Computed values

According to vdW-DF2, InCr₅S₈ (space group C2/m) has a largest single-site spin moment (m_max) of 2.816 μ_B.

At the DFT (LDA) level, Cr2O3 (space group Immm) (spins parallel) shows a largest single-site spin moment (m_max) of 2.500 μ_B. Experimentally, Cr2O3 (corundum, R-3c) has an ordered moment of 2.76 μB (for Cr).

At the PBEsol+SOC level, α-MnMoO4-type chromium vanadate (space group C2/m) (at 4.5 GPa) shows a largest single-site spin moment (m_max) of 2.631 μ_B and a largest orbital moment magnitude on any atom of 0.037 μ_B. As measured, CrVO4 (Cmcm) at ambient pressure has an ordered moment of 2.1 μB (powder, for Cr, 4.2 K, low-resolution neutron diffraction).

At the DD-r2SCANH level, C₄H₁₂CuN₂O₄ (space group P2₁/c) shows a largest single-site spin moment (m_max) of 0.770 μ_B.

According to DFT (LDA), VW₃S₄Te₄ (space group P3m1) (remark: doubtful) has a largest single-site spin moment (m_max) of 0.472 μ_B.

At the HLE17 level, Sr₂FeAsO₆ (space group I4/m) (FM ordering) shows a largest single-site spin moment (m_max) of 3.973 μ_B and a median optical transition energy of 4.107 eV.

According to HSE12, neptunium trihydride (space group P3̄m1) (biaxial ε_∥ = +3.6%, (0001) plane) (remark: doubtful: the result may have an error that comes from the set-up or the analysis) has a largest single-site spin moment (m_max) of 2.917 μ_B.

According to DFT-HSE06, YUO4 (space group P4/mmm) (+2.4% biaxial strain in the (001) plane, other dimensions held) has a largest single-site spin moment (m_max) of 1.015 μ_B.

According to DFT (LDA), manganese gallium selenide (space group I4̄) has a largest single-site spin moment (m_max) of 4.241 μ_B. As measured, MnGa2Se4 (I-4) has an ordered moment of 4.8 μB (for Mn, neutron powder diffraction at 4.2 and 3 K).

According to DFT (LDA), CoC4N2H4Br2 (space group Cmmm) has a largest single-site spin moment (m_max) of 0.765 μ_B.

According to DFT-HSE06, Cu₂CoI₄ (space group Fmm2) has a largest single-site spin moment (m_max) of 2.561 μ_B.

According to DFT-PBEsol, TiMn2Pt (space group P4/mmm) (spins parallel) has a largest single-site spin moment (m_max) of 2.072 μ_B, a D(E) averaged from about 0.4 eV below to about 0.4 eV above E_F of 1.152 states/eV per atom and an electron spin polarization in an energy window around E_F of -32.78 %.

At the HSEsol level, Sr₃Fe₂O₄F₂ (space group I4/mmm) shows a largest single-site spin moment (m_max) of 3.682 μ_B.

At the DFT-r2SCAN level, cubic perovskite TlNiF3 (space group Pm-3m) (-1% biaxial strain in the (110) plane) (remark: doubtful: the result may have an error that comes from the set-up or the analysis) shows a largest single-site spin moment (m_max) of 1.728 μ_B.

At the DFT-PBEsol level, Ag₂MnSO₆ (space group R3) shows a largest single-site spin moment (m_max) of 2.640 μ_B and a median optical transition energy of 4.269 eV.

At the DFT-HSE06 level, Rb2CuCrCl6 (space group P-3m1) (spins parallel) shows a largest single-site spin moment (m_max) of 2.737 μ_B.

At the PBEsol+SOC level, InCoF6 (space group R-3) shows a largest single-site spin moment (m_max) of 3.099 μ_B and a largest orbital moment magnitude on any atom of 0.269 μ_B.

According to vdW-DF-C09, Lu₄Sc₂RhO₁₂ (space group P1) has a largest single-site spin moment (m_max) of 1.306 μ_B.

According to B1WC, SrBiFeZrO6 (space group R3) (remark: not the ground state) has a largest single-site spin moment (m_max) of 4.156 μ_B.

According to DFT-r2SCAN, Zr₂V₂S₇Se (space group Cm) (with the lattice vectors of Zr₂Sn₂S₇Se) has a largest single-site spin moment (m_max) of 1.461 μ_B.

At the mBEEF level, Cs₃RbRhO₄ (space group Cm) ([010]–[100] shear strain: +1.8%) shows a largest single-site spin moment (m_max) of 1.622 μ_B.

At the AM05 level, FePd₃B₄ (space group Pmm2) (spin spiral, turn angle 120°) shows a largest single-site spin moment (m_max) of 1.194 μ_B.

According to DFT-r2SCAN, SrNiFeF₇ (space group C2) has a largest single-site spin moment (m_max) of 4.260 μ_B.

According to PBEsol+SOC, Y₂Co₅P₂ (space group P4/mmm) has a largest single-site spin moment (m_max) of 0.483 μ_B and a largest orbital moment magnitude on any atom of 0.042 μ_B.

According to LDA+U, Ge₈H₂₄N₆NiO₄ (space group P1̄) has a largest single-site spin moment (m_max) of 1.707 μ_B.

At the DFT (LDA) level, VAlO₃ (space group P6₃/mmc) (up-up-down-down magnetic structure) shows a largest single-site spin moment (m_max) of 1.814 μ_B and an energy with respect to the calculation started from parallel spins of -0.347 meV per V atom.

According to DFT-HSE06, MoBr3 (space group Pm-3m) (remark: not the ground state; doubtful: the result may owe much to the strain of another method's geometry) has a largest single-site spin moment (m_max) of 2.451 μ_B.

According to r2SCAN+rVV10, Tl₂FeSe₂ (space group Ibam) (with the lattice vectors of K₂FeSe₂) has a largest single-site spin moment (m_max) of 3.407 μ_B.

At the DFT-r2SCAN level, LaCo₂SiN (space group Cmcm) (with the lattice vectors of LaMn₂SiN) (remark: doubtful: two programs disagree under PBEsol) shows a largest single-site spin moment (m_max) of 1.497 μ_B.

At the DFT-r2SCAN level, A-gadolinium oxide (biaxial ε_∥ = +1.5%, (101̄0) plane) shows a largest single-site spin moment (m_max) of 6.752 μ_B, a total energy per atom referenced to zero strain of 2.375 meV atom⁻¹ and an average of the two in-plane principal stresses (tension taken as positive) of 1.900 GPa.

According to vdW-DF2, CaRuO₄ (space group I4₁/amd) has a largest single-site spin moment (m_max) of 0.971 μ_B.

At the PBEsol+SOC level, Fe2P2N3Br3 (space group P1) shows a largest single-site spin moment (m_max) of 3.153 μ_B and a largest orbital moment magnitude on any atom of 0.039 μ_B.